DFT results

| Formula | Space group | Case | Functional | Remark | Result | experiment |
|---|---|---|---|---|---|---|
| TaPd9Ga2 | P4/mmm | - | HSEsol | - | DOS within ~0.4 eV of EF 0.297 states/eV per atom | - |
| V6PdSn | P3 | - | DFT (r2SCAN) | - | DOS within ~0.4 eV of EF 1.164 states/eV per atom | - |
| Mn4Fe8CoNi | C2 | - | DFT (r2SCAN) | doubtful: the result may owe much to the strain of another method's geometry | DOS within ~0.4 eV of EF 0.994 states/eV per atom; spin polarisation near the Fermi level -9.19 %; maximum site-projected spin moment 3.079 Bohr magnetons | - |
| La4ZnAg2Ga | R3m | R3m order with 25% unlike pairs | BEEF-vdW | - | DOS within ~0.4 eV of EF 1.046 states/eV per atom | - |
| C14 Laves phase TaCo2 | - | under biaxial strain of -0.5% in the (0001) plane | DFT (r2SCAN) | - | DOS within ~0.4 eV of EF 1.325 states/eV per atom; strain-induced change in total energy 1.035 meV/atom; ⟨σ∥⟩ (tension positive) -2.692 GPa | - |
| ZrV2Se4Te2 | P3m1 | non-spin-polarized | r2SCAN+rVV10 | - | DOS within ~0.4 eV of EF 0.698 states/eV per atom | - |
| As8Te3 | R-3m | at p = 1 GPa | rev-vdW-DF2 | doubtful: the k-mesh, or the interpolation on it, may be too coarse | DOS within ~0.4 eV of EF 0.213 states/eV per atom | - |
| VWIr10 | Imm2 | - | optB88-vdW | - | DOS within ~0.4 eV of EF 0.857 states/eV per atom | - |
| TaMo2 | P63/mmc | on the lattice of TaCr2 | DFT (r2SCAN) | - | DOS within ~0.4 eV of EF 0.841 states/eV per atom | - |
| Sc2In3YP6 | P3m1 | - | DFT (r2SCAN) | - | DOS within ~0.4 eV of EF 0.167 states/eV per atom | - |
| MoPtB2 | Pnma | using the MoNiB2 cell parameters | SG4 | - | DOS within ~0.4 eV of EF 0.238 states/eV per atom | - |
| Sn3Ge7C2 | Cm | - | optB88-vdW | - | DOS within ~0.4 eV of EF 0.341 states/eV per atom | - |
| MgCdSc3Ag | I4/mmm | under biaxial strain of -2% in the (110) plane | hybrid DFT (HSE06) | - | DOS within ~0.4 eV of EF 0.591 states/eV per atom; strain-induced change in total energy 5.804 meV/atom; ⟨σ∥⟩ (tension positive) -1.928 GPa | - |
| Pt7Ni | Fm-3m | FM | hybrid DFT (HSE06) | - | DOS within ~0.4 eV of EF 0.736 states/eV per atom; spin polarisation near the Fermi level -52.03 %; maximum site-projected spin moment 1.300 Bohr magnetons | - |
| FeCo9Pt2 | P3m1 | - | DFT (r2SCAN) | - | DOS within ~0.4 eV of EF 0.749 states/eV per atom; spin polarisation near the Fermi level -63.59 %; maximum site-projected spin moment 2.971 Bohr magnetons | - |
| WV2S2Se4 | P3m1 | non-spin-polarized | rev-vdW-DF2 | - | DOS within ~0.4 eV of EF 0.540 states/eV per atom; relative energy vs. FM start 34.49 meV per V atom | - |
| Ag8CuSn3 | P3m1 | - | DFT (r2SCAN) | doubtful | DOS within ~0.4 eV of EF 0.347 states/eV per atom | - |
| Hf3TaSiGe | C2 | - | hybrid DFT (HSE06) | - | DOS within ~0.4 eV of EF 0.325 states/eV per atom | - |
| TaSn3S8 | P-3m1 | under biaxial strain of -1.5% in the (0001) plane | OFR2 | - | DOS within ~0.4 eV of EF 0.167 states/eV per atom | - |
| YTiAu6 | P1 | P1 configuration, 67% heteroatomic pairs | DFT-PBEsol | - | DOS within ~0.4 eV of EF 0.511 states/eV per atom; energy relative to the Pmm2 ordering 6.223 meV/atom | - |
| Mn2Ga5 | P4/mbm | under biaxial strain of -1.5% in the (001) plane | DFT (r2SCAN) | - | DOS within ~0.4 eV of EF 0.345 states/eV per atom; spin polarisation near the Fermi level 10.89 %; maximum site-projected spin moment 2.857 Bohr magnetons; ⟨σ∥⟩ (tension positive) -3.721 GPa | unstrained Mn2Ga5 (P4/mbm): ordered moment = 1.777 μB (for Mn, neutron diffraction) |
| Nb2Ta2S7Te | Pm | - | DFT (r2SCAN) | - | DOS within ~0.4 eV of EF 0.598 states/eV per atom | - |
| Sr3RuS6 | R-3c | - | hybrid DFT (HSE06) | - | DOS within ~0.4 eV of EF 0.311 states/eV per atom | - |
| Pt3O8 | R-3 | under biaxial strain of +1% in the (0001) plane | DFT-PBEsol | - | DOS within ~0.4 eV of EF 0.655 states/eV per atom; strain-induced change in total energy 1.469 meV/atom; ⟨σ∥⟩ (tension positive) 2.507 GPa | - |
| Ti3P | I-4 | - | hybrid DFT (HSE06) | - | DOS within ~0.4 eV of EF 0.493 states/eV per atom | - |
| Ni2GaS3 | Cc | - | WC | - | DOS within ~0.4 eV of EF 0.790 states/eV per atom | - |
| W2Sn3S3Se7 | P3m1 | - | hybrid DFT (HSE06) | - | DOS within ~0.4 eV of EF 0.153 states/eV per atom | - |
| Ge8SiC7 | P3m1 | at p = 0.5 GPa | GFN1-xTB (tight binding) | - | DOS within ~0.4 eV of EF 0.249 states/eV per atom | - |
| Cr2VNb2N5 | P-1 | P-1 order | hybrid DFT (HSE06) | - | DOS within ~0.4 eV of EF 0.118 states/eV per atom; spin polarisation near the Fermi level -35.86 %; maximum site-projected spin moment 2.588 Bohr magnetons | - |
| Y5Ti3N8 | R-3m | under uniaxial strain of +1.6% in the [1-100] direction | DFT (LDA) | - | DOS within ~0.4 eV of EF 0.286 states/eV per atom | - |
| IrRh5Al8 | P2/m | under biaxial strain of -1.5% in the (001) plane | DFT-PBEsol | - | DOS within ~0.4 eV of EF 0.416 states/eV per atom; strain-induced change in total energy 6.299 meV/atom; ⟨σ∥⟩ (tension positive) -4.606 GPa | - |
| TiW3Si2C6 | P3m1 | - | BEEF-vdW | doubtful: the average over energy may be far from the value at the Fermi level itself, and can even change the other way | DOS within ~0.4 eV of EF 0.395 states/eV per atom | - |